At the HSE06 level, PbC2N2S2 [P-1] shows a calculated band gap E_g of 3.7 eV.

According to vdW-DF-C09, monoclinic SrSc2O4 (strontium scandate) [C2/m, no. 12] has a calculated band gap E_g of 3.2 eV.

At the r2SCAN level, Mg2Zn3CdSe4Te2 [P1] shows a calculated band gap E_g of 1.9 eV.

At the HISS level, monoclinic PtTe5 [P2/m, no. 10] shows a calculated band gap E_g of 0.0 eV.

According to HSE06, L12 NbRu3 has a calculated band gap E_g of 0.0 eV. In the lab, NbRu3 (phase not stated) shows a band gap of 0 eV (a metal, no gap).

At the HSEsol level, tetragonal TaIr [P4/mmm, no. 123] shows a calculated band gap E_g of 0.0 eV.

According to DD-RSH-CAM, cubic Cs2KRhH6 [Fm-3m, no. 225] has a calculated band gap E_g of 5.7 eV.

At the AM05 level, MgCo4Te2Se3 [P1] shows a calculated band gap E_g of 0.0 eV.

At the B1WC level, tetragonal La5AgS8 [I-4, no. 82] shows a calculated band gap E_g of 2.5 eV.

At the HSE03 level, tetragonal MnFe2Co3 [P4/mmm, no. 123] shows a calculated band gap E_g of 0.0 eV.

At the rVV10 level, rhombohedral Na2TiTeO6 [R3, no. 146] (-1.6% biaxial strain in the (0001) plane) shows a calculated band gap E_g of 2.9 eV.

According to DSH, trigonal TePI [P3m1, no. 156] has a calculated band gap E_g of 1.1 eV.

According to HSE06, ZrAuHg4 [P6/mmm] has a calculated band gap E_g of 0.0 eV.

According to HSE06, rhombohedral LiSc2BiO6 [R3, no. 146] has a calculated band gap E_g of 3.5 eV.

At the WC level, B19 VPt [Pmma, no. 51] (+4.5% uniaxial strain along [001]) shows a calculated band gap E_g of 0.0 eV.

At the r2SCAN+D3(BJ)-ATM level, SiO2 [C2221] (+1.2% shear strain between [100] and [010]) shows a calculated band gap E_g of 6.3 eV. In experiments on unstrained SiO2 (quartz, P3121), the band gap is 9.0 eV (approximate).

According to vdW-DF-C09, cubic WMnNiAl [F-43m, no. 216] (+3% shear strain between [001] and [110]) has a calculated band gap E_g of 0.0 eV.

At the HSE12 level, orthorhombic Zr2Ru3IrSi3 [Amm2, no. 38] shows a calculated band gap E_g of 0.0 eV.

At the PBEsol level, cubic CuNiP [F-43m, no. 216] shows a calculated band gap E_g of 0.0 eV.

According to BEEF-vdW, Ti2Pd3Ag [P4mm] (on the lattice of Hf2Pd3Ag) has a calculated band gap E_g of 0.0 eV.

According to evGW0@PBEsol, rhombohedral ZnPS3 [R-3, no. 148] has a calculated band gap E_g of 3.5 eV. Experimentally, ZnPS3 (C2/m) has a band gap of 3.4 eV.

According to LAK, orthorhombic Na2CdCl4 [Cmmm, no. 65] (on the lattice of Na2MgCl4) has a calculated band gap E_g of 4.7 eV.

According to HSE06, rhombohedral MnHfO3 [R-3, no. 148] (on the lattice of MnPtO3) has a calculated band gap E_g of 4.7 eV.

At the HSE06 level, In2GaNSb2 [P3m1] (-1.5% biaxial strain in the (11-20) plane) shows a calculated band gap E_g of 0.0 eV.

According to HSE06, orthorhombic K2PdClBr3 [Amm2, no. 38] has a calculated band gap E_g of 2.6 eV.

At the r2SCAN level, Li2CdZnAs2 [R3m] shows a calculated band gap E_g of 0.7 eV.

At the r2SCAN+D3(BJ)-ATM level, VMoP2 [Imm2] shows a calculated band gap E_g of 0.0 eV.

According to HSE06, tetragonal AgIn2PSe2 [I-4m2, no. 119] (+1% biaxial strain in the (001) plane) has a calculated band gap E_g of 0.8 eV.

According to LDA, Ir (iridium) (-0.75% uniaxial strain along [111]) has a calculated band gap E_g of 0.0 eV. In experiments on unstrained Ir (Fm-3m), the band gap is 0 eV (a metal, no gap).

At the SG4 level, Ti6AgTe2 [P-62m] shows a calculated band gap E_g of 0.0 eV.

According to r2SCAN+D3(BJ), tetragonal InP (indium phosphide) [P4/nmm, no. 129] has a calculated band gap E_g of 0.0 eV. Experimentally, InP (sphalerite, F-43m) has a band gap of 1.3 eV.

At the RS-DDH level, ScInAlN3 [P3m1] (+2% biaxial strain in the (0001) plane, other dimensions held) shows a calculated band gap E_g of 2.7 eV.